We ran HSE06 on KCdTlCl6 (space group P312) and found that its calculated Eg is 3.7 eV.
We ran HSE06 on orthorhombic HgP2 (space group No. 33) and found that its V/N is 23 Å3/atom.
We ran PBEsol on orthorhombic CdHg3TeSSe2 (space group No. 38) and found that its ΔEf is -0.2 eV/atom.
When orthorhombic GaAl2As2Sb (space group No. 44) (+3.6% biaxial strain in the (010) plane, other dimensions held) is calculated with PET-OMAD-S (machine-learned potential), the E(ε) − E(0) is 26.92 meV/atom and the ⟨σ∥⟩ (tension positive) is 4.514 GPa.
When Pt4P3N5 (space group R3) is calculated with HISS, the calculated Eg is 1.6 eV.
When orthorhombic Si2Ge3C (space group No. 44) (at 20 GPa) is calculated with MS-B86bl, the density of electronic states g(E) within roughly 0.2 eV on either side of the Fermi level is 0.040 states/eV per atom.
We ran PBEsol on orthorhombic Cs2TlCl3 (space group No. 71) (-0.75% biaxial strain in the (001) plane) and found that its V/N is 37 Å3/atom.
We ran r2SCAN-L on trigonal Ta2Os (space group No. 164) and found that its ΔEf is -0.3 eV/atom.
We ran PBEsol on tetragonal HgCdSn2Sb4 (space group No. 82) and found that its V/N is 34 Å3/atom.
We ran WC on NiAl7 (space group C2/m) and found that its calculated Eg is 0.0 eV.
We ran LAK on Mg2Si (space group Fm-3m) and found that its V/N is 21 Å3/atom. Experimentally, it has a volume of 21.22 Å³/atom (diffraction).
When cubic Ni3MgC (space group No. 221) is calculated with PBEsol+DMFT, the largest screened d-shell local moment in the paramagnetic phase is 0.105 μ_B, the max. instantaneous d moment is 0.999 μ_B and the quasiparticle mass enhancement is 1.340.
When D022 TaAl3 (+1% biaxial strain in the (001) plane) is calculated with BEEF-vdW, the softest optical mode frequency at q = 0 (negative if unstable) is 156.3 cm^-1.
We ran PBEsol on trigonal Ti2WC2Si (space group No. 156) and found that its softest optical mode frequency at q = 0 (negative if unstable) is 70.91 cm^-1.
When tetragonal Al4PAs2Sb (space group No. 121) is calculated with PBEsol, the reciprocal of the direction-averaged inverse hole effective mass is 0.269 m0, the polycrystalline shear modulus in the Voigt-Reuss-Hill approximation is 37.60 GPa, the VRH Young's modulus is 95.69 GPa, the elastic modulus C11 is 104.5 GPa and the elastic modulus C12 is 52.76 GPa.
When chalcopyrite AgGaSe2 (at 3 GPa) is calculated with B3PW91, the V/N is 24 Å3/atom. Measurements on AgGaSe2 (I-42d) at ambient pressure find a volume of 24.42 Å³/atom (diffraction).
We ran HSE06 on TaNi2Si2 (space group I4/mmm) and found that its ΔEf is -0.6 eV/atom.
When MgTe (space group Pmmn) is calculated with r2SCAN, the V/N is 36 Å3/atom. Measurements on MgTe (P63mc) find a volume of 32.42 Å³/atom (diffraction).
When cubic Li3PSe4 (space group No. 215) is calculated with PBEsol, the V/N is 30 Å3/atom.
When tetragonal SrZrAu2 (space group No. 123) is calculated with PBEsol, the Debye temperature from elastic constants is 192.3 K.
When rhombohedral CsLaSTe (space group No. 160) is calculated with vdW-DF3-opt2, the V/N is 37 Å3/atom.
We ran HSE06 on monoclinic Li2LaYTe4 (space group No. 10) and found that its calculated Eg is 1.7 eV.
When tetragonal CsAlO2 (space group No. 141) is calculated with RPA@r2SCAN, the ΔEf is -2.9 eV/atom.
We ran r2SCAN on monoclinic CaBiSe3 (space group No. 12) and found that its V/N is 31 Å3/atom.
We ran vdW-DF3-opt1 on hexagonal close-packed Pd and found that its density of electronic states g(E) within roughly 0.2 eV on either side of the Fermi level is 2.393 states/eV per atom.
When hexagonal TaMo2C3 (space group No. 187) is calculated with HSE06, the density of electronic states g(E) within roughly 0.4 eV on either side of the Fermi level is 0.294 states/eV per atom.
When trigonal Rb2InScS4 (space group No. 164) is calculated with vdW-DF-cx, the ΔEf is -1.6 eV/atom.
We ran PBEsol on AuGa (space group P21/m) (on the lattice of AuSn) and found that its average Ga-site bond length (6 nearest neighbors) is 2.888 Å.
We ran r2SCAN on Hf5Te (space group C2/m) and found that its calculated density is 12.74 g/cm³, its average nearest-neighbor distance is 3.036 Å, its a is 10.64 Å, its unit-cell parameter b is 3.979 Å, its unit cell dimension c is 6.614 Å and its angle between the a and c axes of the conventional cell is 108.2 °.
When orthorhombic Ge7C (space group No. 38) (-0.8% biaxial strain in the (001) plane) is calculated with r2SCAN (remark: without LO-TO splitting), the top zone-centre optical mode is 540 cm^-1.
When La3InS6 (space group R3) is calculated with SevenNet-0 (machine-learned potential) (remark: without LO-TO splitting), the top zone-centre optical mode is 296 cm^-1.
When trigonal HfSnS2Te2 (space group No. 156) is calculated with rVV10, the density of electronic states g(E) within roughly 0.2 eV on either side of the Fermi level is 0.229 states/eV per atom, the polycrystalline shear modulus in the Voigt-Reuss-Hill approximation is 16.04 GPa, the VRH Young's modulus is 41.30 GPa, the elastic modulus C11 is 77.87 GPa, the elastic modulus C12 is 26.01 GPa and the elastic modulus C13 is 15.33 GPa.